| Formula | Symmetry | System | measured | Method | Remark | Result |
|---|---|---|---|---|---|---|
| LiHS | Pmc2₁ | neutral V_H (site 2 of 2), 24-atom cell, from the pure elements | - | SevenNet-0 (machine-learned potential) | - | E_f 1.18 eV |
| ordered Sc₀.₆Al₀.₄N(010) surface | Immm | 6.6 Å film | - | PBE | - | electron affinity (EA) 3.13 eV |
| magnesium cadmium zinc oxide MgCd₂Zn₃O₆ | R3 | Sb_Cd (site 2 of 2), 1 in 4 | - | PBE | doubtful | total magnetization of the cell 0.123 μB; largest local spin magnetic moment μ_spin 0.013 μB |
| ordered Ga₀.₅Al₀.₅P | P-4m2 | neutral V_Al, 32-atom cell, from the pure elements | - | MACE-MPA-0 (machine-learned potential) | - | E_f 3.20 eV |
| ordered GaP₀.₂As₀.₈ | Cm | - | GaP0.2As0.8 (alloy, F-43m): band gap = 1.62 eV (300 K) | r2SCAN | - | theoretical largest E_g near the Fermi energy 1.206 eV; theoretical HOMO-LUMO energy gap ΔE_HL 1.206 eV |
| tantalum niobium carbide Ta₂NbC₃ | P-3m1 | (10-10) face, 10.9 Å film | - | PBEsol | - | surface formation energy 3.70 J/m^2 |
| L21 ZrCo₂Sn(110) surface | - | 8.8 Å film | - | PET-OMat-S (machine-learned potential) | - | surface formation energy 1.50 J/m^2 |
| AlB₃P₂Sb₂ | Cmm2 | Se_P, 1 in 8 | - | MACE-MPA-0 (machine-learned potential) | doubtful: it relaxed to a cell whose proportions differ from the given one's by over 8% | substitutional energy 0.69 eV |